Simulation summary

Mg3Sc in Pm-3m, (111) surface, 10.3 Å film by PBEsol => electronic DOS in a window of about ±0.2 eV centered on the Fermi energy 0.961 states/eV per atom
ZnPbO₂ in P4/nmm, neutral Pb(Zn) defect, 32-atom cell, μi = μi(pure element) by TPSS (remark: doubtful: it includes the strain energy of another functional's geometry) => ΔEf 1.61 eV
hexagonal CdTe (10-10), 4.0 Å thick film by PET-OMat-S+D3(BJ) (machine-learned potential) => surface energy per unit area 0.31 J/m²
Cu₅Ni (110) in P4/mmm, 7.1 Å thick film by PBE (remark: doubtful: it includes the strain energy of another functional's geometry) => surface energy per unit area 1.60 J/m²
Pt₂Nb (010) in Immm, 5.9 Å thick film by PBEsol => surface energy per unit area 3.08 J/m²
Ni3Sn-type InTi₃ by PBEsol => lattice parameter a 5.829 Å, c-axis lattice parameter 4.728 Å, crystallographic density Dx 6.168 g/cc, average distance from each atom to its closest neighbor 2.892 Å, shortest interatomic contact 2.885 Å [experimental value: a = 5.89 Å (D0_19 (Ni3Sn type), 298 K, X-ray diffraction)]
IrTiO₄ (010) in Cmmm, 9.8 Å thick film by PBE => work function 5.86 eV
tistarite (Ti₂O₃) by PBEsol (remark: doubtful) => electronic DOS in a window of about ±0.2 eV centered on the Fermi energy 0.425 states/eV per atom
ordered InP₀.₅As₀.₅ (110) in I-42d, 8.6 Å thick film by PBE => average distance from each atom to its closest neighbor 2.584 Å, height difference between the highest and lowest nuclei in the film 7.026 Å, shortest interatomic contact 2.546 Å
AlLiF₄, (110)-oriented slab, approx. thickness 9 Å, Br instead of the outermost F by r2SCAN => CBM depth below vacuum 2.44 eV
InSc₂YN₄ in I4/mmm by r2SCAN => electron effective mass m* 0.36 m₀
rhombohedral YOF (0001), 12.5 Å thick film by PET-OMAD-S (machine-learned potential) => surface energy per unit area 1.12 J/m²
Cu3PTe4 in I-42m, Zn substituting for Cu (site 1 of 2), 1 in 12 by r2SCAN => lattice parameter a 5.961 Å, c-axis lattice parameter 11.69 Å, average distance from the impurity site to the 4 nearest atoms 2.664 Å, volumetric strain based on volume per atom 1.429 %
ordered AlP₀.₅As₀.₅ in P-4m2, neutral P(Al) defect, 32-atom simulation cell by PBE => average nearest-neighbor outward relaxation at the defect site 0.054 Å, maximum change in position of a host atom 0.103 Å
AlLiSe₂ in R-3m, neutral V(Se) defect, 28-atom cell, μi = μi(pure element) by MS2 (remark: doubtful: it includes the strain energy of another functional's geometry) => ΔEf 3.49 eV
WTa₂S₆ in Cm, ultrathin sheet, 2L by PBEsol => electronic DOS in a window of about ±0.2 eV centered on the Fermi energy 0.525 states/eV per atom
Al₆NbTi in Cmmm by PBEsol => ΔEf -0.42 eV per atom
BN in P-6m2, ultrathin sheet, 2L by HSE06@PBE => computed direct band gap 5.931 eV [experimental value: BN (hexagonal (layered), P63/mmc): smallest direct gap 6.42 eV (film, 300 K, photocurrent excitation spectroscopy)]
Ga2TeSe in P63mc, sheet, 2 layers by r²SCAN+D3(BJ) (remark: doubtful) => ionization potential (IP) 5.73 eV
zinc-blende Si₀.₅Ge₀.₅ by GFN1-xTB (tight binding) => atomic volume 23.1 Å^3/atom
GeSb₂Te₄ in R3m by rev-vdW-DF2 => computed direct band gap 0.253 eV
PbSn₂O₄ in P4₂/mbc by PBE => computed bandgap energy 0.30 eV
TlCl in Fm-3m by PBE => static dielectric constant ε0 25.8 [experimental value: TlCl (cubic, Pm-3m): static permittivity 31.9 (at 2 MHz)]
BaCuRuAs2 in I-4m2, neutral Ru vacancy, 25-atom cell, from the pure elements by RPBE (remark: doubtful: it includes the strain energy of another functional's geometry) => ΔEf 0.23 eV